Computed values

Task: estimate the HSE06 result for AuPbBi in F-43m.
Answer: B0 63 GPa

Task: estimate the PET-OMAD-S (machine-learned potential) result for Sc3ZnS in Pm-3m (remark: without LO-TO splitting).
Answer: maximum zone-center phonon frequency (no LO-TO splitting) 543 cm^-1

Task: estimate the PBEsol result for Cu2GeS2Te in Imm2 (+1% uniaxial strain along [010]).
Answer: volume 20.4 Å³/atom

Q: What does LDA give for SiH3I in Pmn21?
A: The volume is 16.2 Å³/atom.
In the lab, SiH3I (P21/c) shows a volume of 19.59 Å³/atom (diffraction).

Task: estimate the rSCAN result for MgAl2Se4 in P-42m (remark: doubtful: it includes the strain energy of another functional's geometry).
Answer: formation energy per atom -1.16 eV per atom

Q: What does r²SCAN give for gahnite (ZnAl2O4) (-2.25% strain along the [111] axis, no transverse cell relaxation)?
A: The mean nearest-neighbour distance is 1.901 angstrom, the minimum first-shell coordination distance d_min of Zn is 1.920 angstrom and the distance from Zn to its farthest first-shell neighbor is 1.933 angstrom.

Task: estimate the r²SCAN+D3(BJ)+SOC result for HfTaNbC3 in I4mm.
Answer: formation energy per atom -0.88 eV per atom

Q: What does PBEsol give for WVSiGe3 in Cm?
A: The calculated VBM–CBM gap is 0.00 eV.